First-principles data

Al8P3As5 (space group Pm) was studied in PET-OMat-S (machine-learned potential) (remark: without LO-TO splitting), where its highest optical phonon frequency at Γ equals 429 cm^-1.
Within DFT (PBEsol), a 2D sheet of SnTaTe4 (+1% equibiaxial in-plane strain) is found to have an E_vac − EF of 5.0 eV.
Within DFT (PBE), Sn2LaKO6 (space group P4/mmm) (pressure: 10 GPa) is found to have a computed direct band gap of 2.791 eV.
Co2NiSi6 (space group Immm) (+1.5% uniaxial strain along [001]) was studied in GFN1-xTB (tight binding), where its average volume per atom equals 14 A^3/atom.
CdLi3 (space group Fm-3m) was studied in MACE-MPA-0 (machine-learned potential), where its average volume per atom equals 19 A^3/atom.
Within DFT (PBE), a 2D sheet of NbTaSe2S2I4 (εyy = +3%, other strain components zero, y in-plane and ⊥ shortest lattice vector) (remark: doubtful) is found to have a me* of 1.11 mₑ.
Within PW91, MgZnO2 (space group Cm) is found to have a computed direct band gap of 1.977 eV. As measured, MgZnO2 (alloy, P63mc) has a band gap of 4.5 eV (film).
Within DFT (PBE), cuprostibite (Cu2Sb) ((001) biaxial strain, ε = -1.5%) is found to have a lattice constant a of 3.972 Å, a lattice parameter c of 6.225 Å, a density ρ of 8.415 g/cm³, an avg. NN distance rNN of 2.617 Å, a shortest bond length from Sb to its first coordination sphere of 2.681 Å and a longest Sb–neighbour distance in the first coordination sphere of 2.818 Å. When unstrained Cu2Sb (P4/nmm) is measured, the density is 8.339 g/cm³. When unstrained Cu2Sb (tetragonal, P4/nmm) is measured, a = 3.992, c = 6.091 Å.